r2SCAN run on HfSeBr₂ (No. 160) finished: mean atomic volume = 31 A^3/atom
SevenNet-l3i5 (machine-learned potential) run on In₆NiCuPd₈ (No. 139) finished: mean atomic volume = 17 A^3/atom
r2SCAN run on HgMg₄S₅ (No. 166) finished: mean atomic volume = 18 A^3/atom
PET-OMat-S (machine-learned potential) run on Sn₄Ag₃LiBa₂ (No. 115) finished: mean atomic volume = 28 A^3/atom
PET-OMat-S (machine-learned potential) run on NiCoFe₅ (No. 8), (100) plane strained biaxially by -1.5% finished: mean atomic volume = 11 A^3/atom
PBEsol run on AlLuH₆ (No. 166), under 6 GPa finished: mean atomic volume = 7 A^3/atom
r2SCAN run on ZnCd₇SeTe₇ (No. 160), (0001) plane strained biaxially by +2% finished: mean atomic volume = 34 A^3/atom
SG4 run on AgAuGa2Se4 (I-4) finished: mean atomic volume = 24 A^3/atom
r2SCAN+rVV10 run on Ga₇P₂As₃Sb₂ (No. 8) finished: mean atomic volume = 23 A^3/atom
PBEsol run on Mg₄SSe₃ (No. 25) finished: mean atomic volume = 25 A^3/atom
MS-PBEl run on Pd₂PtCd (No. 123) finished: mean atomic volume = 16 A^3/atom
OFR2 run on CrFeSi2 (Fm-3m) finished: mean atomic volume = 11 A^3/atom
PBEsol run on tetragonal WCaO₄ finished: mean atomic volume = 13 A^3/atom; vs experiment: volume 13.02 Å³/atom (298 K, diffraction)
PET-OMat-S (machine-learned potential) run on Cu₇Ag (No. 187), under 9 GPa finished: mean atomic volume = 13 A^3/atom
rVV10 run on C₆H₆In₂Cl₂Se₄ (No. 2), under 1 GPa finished: mean atomic volume = 17 A^3/atom
HSEsol run on AgAuNiSn (P3m1), at 5 GPa finished: mean atomic volume = 16 A^3/atom
HSE06 run on γ-Ge₃N₄, (110) plane strained biaxially by -1.6% finished: mean atomic volume = 10 A^3/atom
r2SCAN+rVV10 run on SrAsH (No. 160) finished: mean atomic volume = 22 A^3/atom
PBEsol run on AlPd₃ (No. 221) finished: mean atomic volume = 14 A^3/atom
PBEsol run on Co₂FeB₄ (No. 71) finished: mean atomic volume = 7 A^3/atom
r2SCAN run on Sn₆AgCo (No. 148) finished: mean atomic volume = 24 A^3/atom
LDA run on RbTe (No. 55) finished: mean atomic volume = 36 A^3/atom
PET-OMat-S (machine-learned potential) run on Ti₂HfN₃ (No. 12) finished: mean atomic volume = 10 A^3/atom
MACE-MPA-0 (machine-learned potential) run on Ir2Pt7 (P-31m) finished: mean atomic volume = 15 A^3/atom
HSE12 run on CuNi₆Os (No. 123) finished: mean atomic volume = 11 A^3/atom
PET-OMAD-S+D3(BJ) (machine-learned potential) run on rock-salt RbF, [001] axis strained uniaxially by +1% finished: mean atomic volume = 21 A^3/atom; vs experiment: unstrained RbF (Fm-3m): volume 22.43 Å³/atom (diffraction)
r2SCAN run on Mo₁₁Nb (No. 71) finished: mean atomic volume = 16 A^3/atom
LDA run on NiCo₃ (No. 166) finished: mean atomic volume = 10 A^3/atom
HSE06 run on ZnCa₃O (No. 221), (110) plane strained biaxially by +2% finished: mean atomic volume = 23 A^3/atom
r2SCAN run on SiO₂ (No. 182), [11̄00] axis strained uniaxially by -1% finished: mean atomic volume = 16 A^3/atom; vs experiment: unstrained SiO2 (P3221): volume 12.55 Å³/atom (diffraction)
PBEsol run on Al₂Sn₆PN (No. 12) finished: mean atomic volume = 22 A^3/atom
PET-OMat-S (machine-learned potential) run on Pb₂BaCs₂Te₄ (No. 12) finished: mean atomic volume = 46 A^3/atom